Computed values

## trigonal CaMg2P2 (space group P-3m1, trigonal)
r²SCAN results
elastic modulus C13: 29.19 GPa
elastic modulus C33: 107.8 GPa
elastic modulus C44: 49.92 GPa
Hill-averaged Poisson ratio: 0.201
polycrystalline longitudinal sound velocity: 7.295 km/s
polycrystalline shear wave velocity: 4.462 km/s

## orthorhombic SiTe (space group Cmc21, orthorhombic), -3% (010) biaxial strain
HSE06+D3(BJ) results
calculated energy band gap: 0.89 eV
lab value: unstrained SiTe (amorphous): optical gap 1.24 eV (mobility edge to mobility edge transition, pump-probe reflectivity)

## tetragonal Sc2HfMn (space group P4/mmm, tetragonal)
PBEsol results
DOS within ~0.2 eV of E_F: 1.633 states/eV per atom
average v_F: 2.092 10⁵ m/s
spin polarisation in the vicinity of the Fermi level: -36.82 %
polycrystalline shear modulus in the Voigt-Reuss-Hill approximation: 29.10 GPa
Hill-averaged Young's modulus: 77.71 GPa
elastic modulus C11: 119.9 GPa

## monoclinic TlCu3O2 (space group P2, monoclinic)
PBEsol results
atomic volume: 15.7 Å³/atom

## tetragonal Ta3Mo2Co (space group P4/mmm, tetragonal)
WC results
DOS within ~0.2 eV of E_F: 0.845 states/eV per atom

## thortveitite-type Sc2Ge2O7 (space group C2/m, monoclinic)
HSE06 results
calculated energy band gap: 6.33 eV

## HfNbN (space group Pmn21)
SOGGA results
atomic volume: 13.9 Å³/atom

## Ta3Mo5 (space group Cmmm)
HSE06 results
atomic volume: 16.2 Å³/atom

## Sc2InAl2N5 (space group C2/m)
LDA results
calculated direct band gap: 1.907 eV

## triclinic Zn3CdGa2P2N8 (space group P1, triclinic)
PBEsol results
bulk modulus: 185 GPa

## orthorhombic SrAgZn2Ga (space group Imm2, orthorhombic)
PET-OMAD-S (machine-learned potential) results
formation energy: -0.28 eV per atom

## BaZrF6 (space group Fm-3m)
HSE06 results
formation energy: -4.04 eV per atom

## monoclinic Sc2In2GaN5 (space group C2/m, monoclinic)
PBEsol results
atomic volume: 11.4 Å³/atom

## rhombohedral PdNiF6 (space group R-3, rhombohedral), applied [0001]–[11-20] shear of +0.75%
MACE-MPA-0 (machine-learned potential) results
remark: without LO-TO splitting
maximum zone-center phonon frequency (no LO-TO splitting): 542 cm^-1

## trigonal TlGa3Al2As6 (space group P3m1, trigonal), in the unit cell of TlGa3Al2P6
r²SCAN results
remark: without LO-TO splitting
maximum zone-center phonon frequency (no LO-TO splitting): 426 cm^-1

## tetragonal ErTeF (space group P4/nmm, tetragonal)
r²SCAN results
atomic volume: 21.0 Å³/atom

## ZnAl2Se4 (space group P-42m), +1.5% uniaxial strain along [110]
LDA results
atomic volume: 22.9 Å³/atom
lab value: unstrained ZnAl2Se4 (I-4): volume 23.58 Å³/atom (diffraction)

## tetragonal MgWO4 (space group I41/a, tetragonal)
HSE06 results
calculated energy band gap: 4.07 eV
lab value: MgWO4 (wolframite, P2/c): band gap 4.06 eV (direct, optical absorption)

## tetragonal GaAl2As2Sb (space group I-4m2, tetragonal), at p = 6 GPa
RS-DDH results
calculated direct band gap: 1.784 eV

## Sr2BN2Cl (space group R-3m)
r²SCAN results
remark: without LO-TO splitting
maximum zone-center phonon frequency (no LO-TO splitting): 1760 cm^-1

## rhombohedral Hg2Zn3SSe4 (space group R3m, rhombohedral), +1.2% (11-20) biaxial strain
Stillinger-Weber (force field) results
remark: without LO-TO splitting
maximum zone-center phonon frequency (no LO-TO splitting): 403 cm^-1

## Sr6As3I2Cl (space group C2/m)
PBEsol results
remark: doubtful
conduction-band effective mass: 0.41 m₀

## monoclinic Ga2AlSbTe3 (space group Cm, monoclinic), in the unit cell of Ga2AlAsTe3
PBEsol results
remark: without LO-TO splitting
maximum zone-center phonon frequency (no LO-TO splitting): 374 cm^-1

## W4SeTe7 (space group Cm), +1.6% uniaxial strain along [001], other dimensions held
r2SCAN+rVV10 results
nearest-neighbor distance averaged over all atoms: 2.680 Å
distance from tellurium to the closest atom in its first coordination shell: 2.718 Å
maximum first-shell bond length around tellurium: 2.752 Å